DFT results

When TlBr (Pm-3m) is measured, the band gap is 2.8 eV. With HSE06, we obtain for rocksalt TlBr [Fm-3m, #225] a calculated band gap of 3.0 eV.
Calculations on NbTaLi2O6 [Amm2, #38] with revPBE0+SOC yield a calculated band gap of 5.9 eV.
With HSEsol, we obtain for ZnTi4 [I4/mmm, #139] (+2.4% biaxial strain parallel to (100), zero out-of-plane strain) a calculated band gap of 0.0 eV.
With evGW0@r2SCAN, we obtain for In2ScYN4 [Pmm2, #25] (uniaxial strain ∥ [001]: -1%) a calculated band gap of 2.4 eV.
With TASK, we obtain for SnNa2K2O4 [C2/m, #12] a calculated band gap of 3.6 eV.
With HSE06, we obtain for V2MoS6 [R-3, #148] a calculated band gap of 0.0 eV.
Calculations on V4ZnAlC2 [P-6m2] with HSE06 yield a calculated band gap of 0.0 eV.
Calculations on NbScS4 [P2/c, #13] with sX-LDA yield a calculated band gap of 0.8 eV.
With r2SCAN0, we obtain for LaRhF6 [R-3] a calculated band gap of 5.7 eV.
Calculations on Ca5SrO6 [C2/m, #12] (-1.5% isotropic strain within the (001) plane) with r2SCAN yield a calculated band gap of 4.1 eV.
Calculations on NbInTlLiTe4 [I222, #23] with HSE06 yield a calculated band gap of 1.5 eV.
When unstrained C (diamond, Fd-3m) is measured, the band gap is 5.45 eV. With GW (G₀W₀@HSE06), we obtain for C [Fd-3m, #227] (+3.38% shear, axes [001] and [110]) a calculated band gap of 5.8 eV.
With HSE12+SOC, we obtain for Ni2TaB2 [I4/mmm, #139] (cell parameters taken from HfNi2B2) a calculated band gap of 0.0 eV.
Calculations on Sc2InSb [R-3m] with HSE06 yield a calculated band gap of 0.0 eV.
Calculations on ZrSi2O6 [P-31m, #162] with HSE06 yield a calculated band gap of 5.5 eV.
With HSE06, we obtain for Ti2ZrNbN4 [Pmm2, #25] (cell parameters taken from HfZrTi2N4) a calculated band gap of 0.0 eV.
Calculations on Ga2AgAsSe2 [I-4m2, #119] with r2SCAN yield a calculated band gap of 0.4 eV.
With r2SCAN, we obtain for SnCdPAs [I2_12_12_1, #24] (-2% isotropic strain within the (100) plane) a calculated band gap of 0.4 eV.
With HSE06, we obtain for ZnGaZr4C2 [P-6m2, #187] a calculated band gap of 0.0 eV.
Calculations on TaNb6VSe4 [I4mm] with rVV10 yield a calculated band gap of 0.0 eV.
Calculations on AcLaTl2SeS3 [Pm] with HSE06 yield a calculated band gap of 2.8 eV.
Calculations on SnPAsO6 [P312, #149] with PBEsol yield a calculated band gap of 2.1 eV.
Calculations on MgCu4Sn [F-43m] with PBEsol yield a calculated band gap of 0.0 eV.
With PBEsol, we obtain for GaRbH4 [F-43m, #216] (cell parameters taken from CsGaH4) a calculated band gap of 4.8 eV.
With HSE06, we obtain for HgNiBa2 [R3m, #160] (cell parameters taken from Ba2NiZn) a calculated band gap of 0.0 eV.
Experimentally, Ga2CdO4 (Fd-3m) has a band gap of 3.5 eV (powder, diffuse reflectance). Calculations on Ga2CdO4 [Imma, #74] with HISS yield a calculated band gap of 3.6 eV.
With HSEsol, we obtain for CsCl-type AlMo a calculated band gap of 0.0 eV.
Calculations on BaO2 [Pa-3, #205] with EV93 yield a calculated band gap of 3.0 eV.
Calculations on Si3GeSn2 [Imm2, #44] with HSE12 yield a calculated band gap of 0.6 eV.
Calculations on Ti3PbBaO8 [Cm, #8] with HSE06 yield a calculated band gap of 3.6 eV.
In the lab, unstrained BeSe (F-43m) shows a band gap of 4.0 eV. With LDA, we obtain for zinc-blende BeSe [F-43m] (-0.8% biaxial strain in the (110) plane) a calculated band gap of 2.3 eV.
Calculations on Al4CuTi [P4/mmm, #123] with HSE06 yield a calculated band gap of 0.0 eV.